Calculations on AuInO (Cmme) (-0.75% biaxial strain in the (001) plane) with DFT (PBE) yield a lattice constant a of 6.355 Å, a lattice constant b of 8.407 Å, a lattice constant c of 4.837 Å, a density of 8.425 g/cm³, a mean distance to the nearest neighbour of 2.154 Å and a shortest distance from In to its first shell of neighbours of 2.395 Å.

Experiment gives unstrained Ta2O5 (rhombic) a density of 8.2 g/cm³. With DFT (PBE), we obtain for tantalum pentoxide (Cmmm) (-1.5% uniaxial strain along [001]) a lattice constant a of 3.866 Å, a lattice constant b of 13.12 Å, a lattice constant c of 3.819 Å, a density of 7.577 g/cm³, a mean distance to the nearest neighbour of 1.935 Å and a shortest distance from O to its first shell of neighbours of 1.910 Å.

With DFT (PBE), we obtain for Mg2STe (P3m1) (+2.4% biaxial strain in the (11-20) plane) a lattice constant a of 4.372 Å, a lattice constant c of 7.187 Å, a density of 2.975 g/cm³, a mean distance to the nearest neighbour of 2.575 Å, a shortest distance from Te to its first shell of neighbours of 2.756 Å and a longest distance from Te to its first shell of neighbours of 2.859 Å.

Calculations on CSi5N8 (I-4) (-1.5% uniaxial strain along [001]) with DFT (PBEsol) yield a lattice constant a of 6.400 Å, a lattice constant c of 6.071 Å, a density of 3.532 g/cm³, a mean distance to the nearest neighbour of 1.643 Å, a shortest distance from C to its first shell of neighbours of 1.526 Å and a longest distance from C to its first shell of neighbours of 1.526 Å.

Calculations on GaInNSb (P3m1) with DFT (PBEsol) yield a lattice constant a of 3.875 Å, a lattice constant c of 6.588 Å, a density of 6.208 g/cm³, a mean distance to the nearest neighbour of 2.183 Å, a shortest distance from Ga to its first shell of neighbours of 1.933 Å and a longest distance from Ga to its first shell of neighbours of 1.933 Å.

Calculations on Ru5Cu2Al7 (P4/mmm) (+0.8% biaxial strain in the (001) plane) with r2SCAN meta-GGA yield a lattice constant a of 3.046 Å, a lattice constant c of 20.09 Å, a density of 7.317 g/cm³, a mean distance to the nearest neighbour of 2.564 Å, a shortest distance from Ru to its first shell of neighbours of 2.516 Å and a longest distance from Ru to its first shell of neighbours of 3.046 Å.

Calculations on NiCoFe2 (Fm-3m) (at 6 GPa) with DFT (PBEsol) yield a lattice constant a of 5.557 Å, a density of 8.877 g/cm³ and a mean distance to the nearest neighbour of 2.406 Å.

With r2SCAN meta-GGA, we obtain for Pd6LiNa (C2/m) (-1% biaxial strain in the (001) plane) a lattice constant a of 8.777 Å, a lattice constant b of 3.846 Å, a lattice constant c of 7.857 Å, a density of 9.296 g/cm³, a mean distance to the nearest neighbour of 2.711 Å and a shortest distance from Li to its first shell of neighbours of 2.685 Å.

Calculations on HfGeZrTiO8 (I-4) with r2SCAN meta-GGA yield a lattice constant a of 4.910 Å, a lattice constant c of 10.47 Å, a density of 6.816 g/cm³, a mean distance to the nearest neighbour of 1.867 Å, a shortest distance from Ti to its first shell of neighbours of 1.856 Å and a longest distance from Ti to its first shell of neighbours of 1.856 Å.

Calculations on BaCdBiF (P4/nmm) (-2% uniaxial strain along [001]) with DFT (PBE) yield a lattice constant a of 4.735 Å, a lattice constant c of 9.776 Å, a density of 7.238 g/cm³, a mean distance to the nearest neighbour of 2.876 Å, a shortest distance from Cd to its first shell of neighbours of 3.034 Å and a longest distance from Cd to its first shell of neighbours of 3.348 Å.

With DFT (PBEsol), we obtain for SnSi3O8 (C2/m) (at 9 GPa) a lattice constant a of 8.453 Å, a lattice constant b of 5.644 Å, a lattice constant c of 4.311 Å, a density of 5.347 g/cm³, a mean distance to the nearest neighbour of 1.791 Å and a shortest distance from Sn to its first shell of neighbours of 1.993 Å.

With DFT (PBEsol), we obtain for HfZrC2 (R-3m) a lattice constant a of 3.282 Å, a lattice constant c of 16.07 Å, a density of 9.759 g/cm³ and a mean distance to the nearest neighbour of 2.317 Å.

With DFT (PBE), we obtain for NiPtGeSi (Pm) (+2.4% biaxial strain in the (001) plane) a lattice constant a of 5.608 Å, a lattice constant b of 3.640 Å, a lattice constant c of 5.842 Å, a density of 9.873 g/cm³, a mean distance to the nearest neighbour of 2.392 Å and a shortest distance from Pt to its first shell of neighbours of 2.449 Å.

Calculations on Al6P5As (P3m1) (at 2 GPa) with DFT (PBEsol) yield a lattice constant a of 3.862 Å, a lattice constant c of 18.91 Å, a density of 2.663 g/cm³, a mean distance to the nearest neighbour of 2.355 Å, a shortest distance from P to its first shell of neighbours of 2.349 Å and a longest distance from P to its first shell of neighbours of 2.359 Å.

Calculations on Sc5YN6 (Pmmm) (-0.8% biaxial strain in the (001) plane) with r2SCAN meta-GGA yield a lattice constant a of 3.206 Å, a lattice constant b of 4.554 Å, a lattice constant c of 9.758 Å, a density of 4.635 g/cm³, a mean distance to the nearest neighbour of 2.252 Å and a shortest distance from Y to its first shell of neighbours of 2.277 Å.

With DFT (PBEsol), we obtain for Ga3In2P5 (R3m) (at 4 GPa) a lattice constant a of 3.902 Å, a lattice constant c of 48.12 Å, a density of 4.661 g/cm³, a mean distance to the nearest neighbour of 2.365 Å, a shortest distance from In to its first shell of neighbours of 2.451 Å and a longest distance from In to its first shell of neighbours of 2.499 Å.

In the lab, Cr2SrAs2 (I4/mmm) shows a = 3.918, c = 13.05 Å. With DFT (PBE), we obtain for Cr2SrAs2 (I4/mmm) a lattice constant a of 3.926 Å, a lattice constant c of 13.10 Å, a density of 5.615 g/cm³ and a mean distance to the nearest neighbour of 2.647 Å.

Calculations on MoFeNi2 (P4/mmm) with DFT (PBE) yield a lattice constant a of 2.582 Å, a lattice constant c of 7.388 Å, a density of 9.073 g/cm³ and a mean distance to the nearest neighbour of 2.540 Å.

With DFT (PBEsol), we obtain for Rb2Cs2NCl (Pm) a lattice constant a of 8.004 Å, a lattice constant b of 5.427 Å, a lattice constant c of 10.17 Å, a density of 3.669 g/cm³, a mean distance to the nearest neighbour of 2.901 Å and a β of the conventional cell of 95.15 °.

With DFT (PBE), we obtain for AlGa2ScO6 (Cm) (+1.5% biaxial strain in the (100) plane) a lattice constant a of 11.31 Å, a lattice constant b of 3.107 Å, a lattice constant c of 6.550 Å, a density of 4.641 g/cm³, a mean distance to the nearest neighbour of 1.893 Å and a shortest distance from Ga to its first shell of neighbours of 1.826 Å.

Experimentally, CoBe (Pm-3m) has a = 2.62 Å (cP2) and a density of 6.307 g/cm³ (X-ray density). With DFT (PBE), we obtain for CoBe (Pm-3m) a lattice constant a of 2.592 Å, a density of 6.482 g/cm³ and a mean distance to the nearest neighbour of 2.244 Å.

Calculations on InVLu (Fmm2) (-0.75% biaxial strain in the (010) plane) with DFT (PBEsol) yield a lattice constant a of 4.778 Å, a lattice constant b of 4.852 Å, a lattice constant c of 10.55 Å, a density of 9.253 g/cm³, a mean distance to the nearest neighbour of 2.871 Å and a shortest distance from Lu to its first shell of neighbours of 2.938 Å.

Calculations on Sn2Mg2As3 (R3m) with DFT (PBE) yield a lattice constant a of 4.056 Å, a lattice constant c of 35.36 Å, a density of 5.051 g/cm³, a mean distance to the nearest neighbour of 2.746 Å, a shortest distance from Mg to its first shell of neighbours of 2.646 Å and a longest distance from Mg to its first shell of neighbours of 2.943 Å.

Calculations on TlFe2P (Pnma) with DFT (PBE) yield a lattice constant a of 6.529 Å, a lattice constant b of 6.311 Å and a lattice constant c of 5.889 Å.